{"compound": "HfSiC2", "space_group": "R3m", "system": "at 6 GPa", "method": "PET-OMat-S+D3(BJ) (machine-learned potential)", "mean atomic volume [Å³ per atom]": 12.6}
{"compound": "chalcopyrite MgSiN2", "system": "[001] axis strained uniaxially by -1.6%", "method": "DFT (PBE)", "mean atomic volume [Å³ per atom]": 10.8}
{"compound": "Ni2CoRuB4", "space_group": "No. 6", "method": "SevenNet-l3i5 (machine-learned potential)", "mean atomic volume [Å³ per atom]": 8.6}
{"compound": "GaBAsSb", "space_group": "No. 25", "method": "PBE+D3(BJ)", "mean atomic volume [Å³ per atom]": 20.6}
{"compound": "AlGa2P2Sb", "space_group": "No. 44", "system": "(001) plane strained biaxially by -1.5%", "method": "CHGNet 0.3.0 (machine-learned potential)", "mean atomic volume [Å³ per atom]": 23.0}
{"compound": "AlCuAgCo", "space_group": "No. 119", "system": "(001) plane strained biaxially by -2%", "method": "PET-OMat-S (machine-learned potential)", "mean atomic volume [Å³ per atom]": 13.4}
{"compound": "AlWTi", "space_group": "No. 187", "system": "at 5 GPa", "method": "DFT (PBE)", "mean atomic volume [Å³ per atom]": 15.5}
{"compound": "VZrTe8", "space_group": "No. 89", "system": "[110] axis strained uniaxially by -1%", "method": "DFT (PBEsol)", "mean atomic volume [Å³ per atom]": 28.3}
{"compound": "Au3Cu3Sn5Bi", "space_group": "P3m1", "system": "+0.8% biaxial strain in the (0001) plane", "method": "DFT (r2SCAN)", "mean atomic volume [Å³ per atom]": 21.5}
{"compound": "Zr2SrBaO6", "space_group": "No. 38", "system": "[001] axis strained uniaxially by +1.2%", "method": "SevenNet-0 (machine-learned potential)", "mean atomic volume [Å³ per atom]": 15.2}
{"compound": "WSnS2Se2", "space_group": "No. 156", "method": "PBE+D3(BJ)", "mean atomic volume [Å³ per atom]": 20.8}
{"compound": "ScLa3Ge3", "space_group": "No. 187", "system": "at 1.5 GPa", "method": "DFT (PBE)", "mean atomic volume [Å³ per atom]": 28.5}
{"compound": "AlGaYN3", "space_group": "No. 8", "method": "DFT (PBEsol)", "mean atomic volume [Å³ per atom]": 12.7}
{"compound": "Ga3PAs2", "space_group": "No. 44", "method": "SevenNet-l3i5 (machine-learned potential)", "mean atomic volume [Å³ per atom]": 22.6}
{"compound": "SnPbCs2I6", "space_group": "No. 83", "method": "RPBE", "mean atomic volume [Å³ per atom]": 51.4}
{"compound": "Si5Ge3", "space_group": "P-43m", "system": "at 0.5 GPa", "method": "PBE+D2", "mean atomic volume [Å³ per atom]": 20.5}
{"compound": "GeSi3O8", "space_group": "No. 65", "system": "(010) plane strained biaxially by +1.5%", "method": "rigid-ion Morse (force field)", "mean atomic volume [Å³ per atom]": 8.8}
{"compound": "Sn3Ge4Si5", "space_group": "No. 156", "system": "(0001) plane strained biaxially by -1%", "method": "DFT (PBE)", "mean atomic volume [Å³ per atom]": 24.9}
{"compound": "spinel Sn3N4", "space_group": "Fd-3m", "method": "WC", "mean atomic volume [Å³ per atom]": 13.1}
{"compound": "InY4N5", "space_group": "No. 166", "method": "PET-OMat-S (machine-learned potential)", "mean atomic volume [Å³ per atom]": 14.4}
{"compound": "PtCo2Al6", "space_group": "P4/mmm", "system": "at 4 GPa", "method": "EAM (force field)", "mean atomic volume [Å³ per atom]": 16.3}
{"compound": "Sn3C2Ge", "space_group": "No. 119", "method": "PET-MAD-S 1.6 (machine-learned potential)", "mean atomic volume [Å³ per atom]": 19.6}
{"compound": "akimotoite (MgSiO3)", "space_group": "R-3", "system": "-1% biaxial strain in the (0001) plane", "method": "DFT (PBEsol)", "mean atomic volume [Å³ per atom]": 8.8, "lab value": "unstrained MgSiO3 (R-3): volume 8.75 Å³/atom (diffraction)"}
{"compound": "RuIrO4", "space_group": "P21/c", "system": "-4.5% biaxial strain in the (001) plane", "method": "DFT (PBEsol)", "mean atomic volume [Å³ per atom]": 9.1}
{"compound": "HfSn3O8", "space_group": "C222", "system": "-1.5% biaxial strain in the (001) plane", "method": "DFT (r2SCAN)", "mean atomic volume [Å³ per atom]": 13.6}
{"compound": "polar orthorhombic HfO2", "space_group": "No. 29", "system": "(001) plane strained biaxially by +1.5%", "method": "DFT (PBE)", "mean atomic volume [Å³ per atom]": 11.6, "lab value": "unstrained HfO2 (P21/c): volume 11.53 Å³/atom (diffraction)"}
{"compound": "TiSiO4", "space_group": "No. 65", "method": "rigid-ion Morse (force field)", "mean atomic volume [Å³ per atom]": 9.4}
{"compound": "GaAlSbBi", "space_group": "No. 156", "system": "(0001) plane strained biaxially by +1.5%", "method": "WC", "mean atomic volume [Å³ per atom]": 30.9}
{"compound": "lonsdaleite-type Sn", "method": "GFN1-xTB (tight binding)", "mean atomic volume [Å³ per atom]": 34.5, "lab value": "Sn (I41/amd): volume 27.05 Å³/atom (diffraction)"}
{"compound": "benitoite-type ZrBaSi3O9", "method": "rigid-ion Morse (force field)", "mean atomic volume [Å³ per atom]": 14.7}
{"compound": "Al2ZnO4 spinel", "method": "SevenNet-l3i5 (machine-learned potential)", "mean atomic volume [Å³ per atom]": 9.8, "lab value": "volume 9.46 Å³/atom (diffraction)"}
{"compound": "orthorhombic YLaO3", "space_group": "No. 62", "system": "input geometry: Pna21, No. 33", "method": "MACE-MPA-0 (machine-learned potential)", "mean atomic volume [Å³ per atom]": 15.5}